crystal; space group; case; functional; remark; magnetic moment [μB/atom]; observed
tetragonal MoTiTe₄ (molybdenum titanium telluride); P4/mmm; +1.5% (001) biaxial strain, out-of-plane dimension fixed; DFT-PBEsol; -; 0.4; -
orthorhombic WMoMnB₂ (tungsten molybdenum manganese boride); Cmmm; under biaxial strain of -2.25% in the (001) plane; DFT-PBEsol; -; 0.4; -
KCrF3; Pm-3m; at 8 GPa; DFT-PBEsol; -; 0.8; -
L10 NiPt; -; -; DFT-PBE; -; 0.5; Ni0.5Pt0.5 (alloy, Fm-3m): saturation moment per atom = 0.22 μB (average moment per atom)
trigonal MoReS₃Se; P3m1; -; DFT (LDA); -; 0.0; -
Na3CoO3; I-43m; -2.25% uniaxial strain along [001]; DFT-PBE; -; 0.6; -
hexagonal Eu₂Ni₁₂P₇ (europium nickel phosphide); P-6; -; PBE+U; -; 0.0; -
tetragonal Ca₃CoO₄F; I4/mcm; -; PBE+U; -; 0.0; -
orthorhombic BaCoOSe; Cmcm; -; DFT-PBE; -; 0.7; -
trigonal AgNiVF₆ (silver nickel vanadium fluoride); P321; -; DFT (r2SCAN); -; 0.4; -
monoclinic Li₄Nb₃Mn₃Te₂O₁₆; Cm; -2.4% axial strain in the [010] direction; DFT-PBE; not the ground state; 0.5; -
trigonal Co₅Cu intermetallic; P-3m1; under biaxial strain of +1.6% in the (0001) plane; DFT-PBE; -; 1.4; -
spinel FeCr2S4; Fd-3m; -; DFT-PBEsol; -; 0.3; saturation moment per atom = 0.227 μB (spinel)
tetragonal CuFeOSe; P4/nmm; keeping the CuFeOS lattice; SCAN; -; 1.1; -
Pd2Ni3; C2/m; spins ferromagnetic; DFT-PBE; -; 0.6; -
Zr2Fe3Ga; P63/mmc; +2.4% biaxial strain in the (10-10) plane, other dimensions held; DFT-PBEsol; -; 0.6; -
cubic MnTi₂O₄ (manganese titanium oxide); Fd-3m; -; DFT (r2SCAN); -; 0.4; -
monoclinic TiRuO₄ (titanium ruthenium oxide); P2₁/c; sheared by +3.38% between the [001] and [010] axes; DFT-PBEsol; -; 0.1; -
rhombohedral BiRuAl₂O₆ (bismuth ruthenium aluminum oxide); R3; -; DFT-PBE; -; 0.1; -
La2FeAlO6; R-3; +1.2% uniaxial strain along [1-100]; DFT-PBEsol; doubtful: the cells may be in different spin or electronic states, so their differences needn't come from the stated change; 0.5; -
orthorhombic Co₂PtO₄ (cobalt platinum oxide); Imma; -; DFT (r2SCAN); not the ground state; 0.9; -
TaMnGa2; Cmmm; -; DFT-PBEsol; -; 0.7; -
Rb3V2O2F7; C2/c; -; PBE+U; -; 0.1; -
Cu2CoSnS4; Fmm2; +2% biaxial strain in the (001) plane; SCAN; -; 0.0; -